{"formula": "Hf12In3Ga", "sg": "P4/mmm", "xc": "r2SCAN", "unit-cell edge length a [Å]": 4.385, "c-axis lattice parameter [Å]": 17.52}
{"formula": "Ir-Co-Ni-Al compound IrCoNi4Al6", "sg": "Fmm2", "case": "Si_Al (next to 6 Al, 2 Co, 2 Ir and 4 Ni), 1 in every 12 substituted", "xc": "r2SCAN", "unit-cell edge length a [Å]": 5.697, "lattice parameter b [Å]": 5.696, "c-axis lattice parameter [Å]": 17.64, "average bond length at the dopant site (14 nearest neighbors) [Å]": 2.640, "change in cell volume per atom [%]": -0.667}
{"formula": "ErOF", "sg": "R-3m", "xc": "PBEsol", "unit-cell edge length a [Å]": 3.761, "c-axis lattice parameter [Å]": 18.77, "density [g/cm^3]": 8.765, "average nearest-neighbor distance [Å]": 2.294, "average distance d_avg from Er to the 8 nearest atoms [Å]": 2.325, "experimental value": "a = 3.782, c = 18.81 Å (rhombohedral, hexagonal axes); ErOF (phase not stated): density = 8.65 g/cm³"}
{"formula": "Ti2Ni9Zn", "sg": "P4/mmm", "xc": "PBEsol", "unit-cell edge length a [Å]": 3.556, "c-axis lattice parameter [Å]": 10.56}
{"formula": "Ca-Mg-Sn compound CaMgSn6", "sg": "P4/mmm", "xc": "r2SCAN", "unit-cell edge length a [Å]": 4.749, "c-axis lattice parameter [Å]": 9.255}
{"formula": "Ca-Al compound Ca5Al4", "sg": "C2/m", "case": "Cd_Al (next to 1 Al), 1 in every 16 substituted", "xc": "r2SCAN", "unit-cell edge length a [Å]": 11.08, "lattice parameter b [Å]": 4.853, "c-axis lattice parameter [Å]": 10.81, "average nearest-neighbor distance at the doped site [Å]": 2.705, "change in cell volume per atom [%]": 0.352}
{"formula": "strontium platinum germanide (SrPt4Ge12)", "sg": "Im-3", "xc": "r2SCAN", "unit-cell edge length a [Å]": 8.683, "experimental value": "a = 8.66 Å (powder, 295 K, Guinier X-ray diffraction)"}
{"formula": "Fe-Zn-Al compound Fe2ZnAl", "sg": "I-4m2", "xc": "r2SCAN", "unit-cell edge length a [Å]": 3.644, "c-axis lattice parameter [Å]": 7.656}